At the PBE level, Bi<sub>2</sub>GaInO<sub>6</sub> (R3, #146) shows a bulk modulus K of 129 GPa.
At the PBE level, a C atom occupying a N lattice site (next to 2 Sc and 4 Y) in N<sub>2</sub>ScY (C2/m, #12) (6.25% C doping) (remark: doubtful) shows a net μ<sub>spin</sub> per cell of 0.450 μB and a largest local spin magnetic moment μ<sub>spin</sub> of 0.251 μB.
According to PBEsol, AsNiO<sub>3</sub> (R3m, #160) (remark: doubtful) has a DOS within ~0.4 eV of E<sub>F</sub> of 0.450 states/eV per atom.
At the PBE level, Au (Fm-3m) shows a cell volume per atom of 18.2 Å3/atom. As measured, Au (Fm-3m) has a volume of 16.96 Å³/atom (diffraction).
According to r2SCAN, a (10-11)-oriented surface of CaMg<sub>2</sub>Sb<sub>2</sub> (P-3m1, #164) (10.6 Å slab) has a surface energy σ of 0.81 J m⁻².
According to r2SCAN, a (001)-oriented surface of RuSe<sub>2</sub> (Pa-3, #205) (8.9 Å slab) has an electron affinity of 4.31 eV.
At the PBE level, a (110)-oriented surface of AlCo<sub>2</sub>Ti (P4/mmm, #123) (8.3 Å slab) shows a DOS within ~0.2 eV of E<sub>F</sub> of 0.452 states/eV per atom.
At the MACE-MPA-0 (machine-learned potential) level, ordered Mg<sub>0.8</sub>Zn<sub>0.2</sub>O (C2/m, #12) (remark: without LO-TO splitting) shows a highest phonon wavenumber at q = 0 (without LO–TO splitting) of 546 1/cm.